Simulation summary

Calculations on Se3Zr (P2_1/m) (uniaxially strained by -2% along [010]) with HSE06+D3(BJ) yield a calculated band gap of 0.5 eV. Experiment gives unstrained Se3Zr (P21/m) a band gap of 1.1 eV (single crystal, 295 K, optical absorption). With r2SCAN+SOC, we obtain for MoSi4Ti (P4/mmm) a calculated band gap of 0.0 eV. Calculations on GeSi2 (I-4m2) (uniaxially strained by +1.2% along [001]) with DFT (PBEsol) yield a calculated band gap of 0.4 eV. With GW (G0W0@PBE), we obtain for CsLiSe (P4/nmm) a calculated band gap of 3.9 eV. Calculations on Se6Sn2Zr (P-3m1) with r2SCAN+D3(BJ)-ATM yield a calculated band gap of 0.7 eV. Calculations on AlCu2Pd (P4/mmm) with HSE06 hybrid DFT yield a calculated band gap of 0.0 eV. Calculations on KLiSe (P-6m2) (on the lattice of KLiS) with DFT (PBEsol) yield a calculated band gap of 2.4 eV. Calculations on AuInZr (P-6m2) with v2-sregTM yield a calculated band gap of 0.0 eV. With DFT (PBEsol), we obtain for AlAuHf (F-43m) a calculated band gap of 0.7 eV. Calculations on Ag2CaZr2 (I4/mmm) with rev-vdW-DF2 yield a calculated band gap of 0.0 eV. Calculations on In2N3Sc (P-3m1) (-0.5% equibiaxial strain in (0001)) with PBE0 yield a calculated band gap of 2.9 eV. With SCAN, we obtain for F4LiRh (Cmmm) (uniaxially strained by +2.4% along [010]) a calculated band gap of 1.9 eV. With HSE06 hybrid DFT, we obtain for Zr2Zn (P63/mmc) a calculated band gap of 0.0 eV. Calculations on Ga2HgS2Se2 (C2) (under 1 GPa) with DD-RSH-CAM yield a calculated band gap of 2.6 eV. With r2SCAN meta-GGA, we obtain for ordered Sc0.25Ga0.25Al0.5N (Pmm2) (ε_biax = +2% in the (001) plane, all other strains zero) a calculated band gap of 3.1 eV. With DFT (PBEsol), we obtain for BrF2K (P6_3/mmc) a calculated band gap of 2.5 eV.